Compound & Symmetry & Functional & Volume [Å³/atom] & lab value \\
\hline
ZrNb2MoGe4 & R-3m & PET-OMAD-S (machine-learned potential) & 16.8 & - \\
CoNi3Al4 & P4/mmm & rVV10 & 12.1 & - \\
scheelite-type LuVO4 & I41/a & HSE06 hybrid DFT & 11.5 & LuVO4 (I41/amd): volume = 12.80 Å³/atom (298 K, diffraction) \\
MnRh$_5$Ga$_6$ & Immm & DFT (PBEsol) & 13.2 & - \\